At the revPBE level, an isolated sheet of chromium(III) oxychloride (+1.6% equibiaxial in-plane strain) shows a VBM depth below vacuum of 5.7 eV.

At the BLYP level, layered lithium cobalt oxide (biaxially strained by -0.5% in the (11-20) plane) shows a strain energy per atom of 0.367 meV/atom and a mean in-plane stress σ_∥ (positive = tensile) of -1.403 GPa.

At the GFN1-xTB (tight binding) level, zinc-blende SiGe (-2.25% (001) biaxial strain, out-of-plane dimension fixed) shows a lowest zone-centre optic mode frequency (negative when imaginary) of 360.2 1/cm.

According to LDA, trigonal InGaN2 in P3m1 (biaxially strained by +1.5% in the (0001) plane) has a lowest zone-centre optic mode frequency (negative when imaginary) of 110.2 1/cm.

According to LDA, orthorhombic Pd4Pt2Si3 in Amm2 (lattice parameters set to Pd4Ni2Si3 values) has a DOS near E_F (about ±0.2 eV) of 0.170 states/eV per atom.

According to SevenNet-0 (machine-learned potential), cubic Sr2TiPbO6 in Fm-3m has a bulk modulus of 127 GPa.

At the PBE level, tetragonal Zr2Co2In in P4/mbm shows a DOS near E_F (about ±0.2 eV) of 0.918 states/eV per atom.

At the PET-OMat-S (machine-learned potential) level, cubic MnCoSn2 in Fm-3m (remark: not the ground state) shows a volume of 16 Å³ per atom.

At the HSE06@PBE level, Zn2AsI in R3m (+2% biaxial strain in the (0001) plane, other dimensions held) shows a computed smallest direct gap of 1.124 eV.

According to MACE-MPA-0 (machine-learned potential), NaCl-type scandium monosulfide has a shear modulus (VRH average) of 62.18 GPa, a Hill-averaged Young's modulus of 155.8 GPa, an elastic tensor component C11 of 262.7 GPa, an elastic tensor component C12 of 26.52 GPa, an elastic tensor component C44 of 39.26 GPa and an isotropic Poisson ratio (VRH) of 0.253.

At the GW (G0W0 from PBE) level, KBBF (KBe2BO3F2) in R32 shows a computed band gap of 9.0 eV. As measured, it has an optical gap of 8.45 eV (UV absorption edge).

According to PBE, cubic W3FeCo2C in Fd-3m has a magnetic moment per atom of 0.5 Bohr magnetons per atom.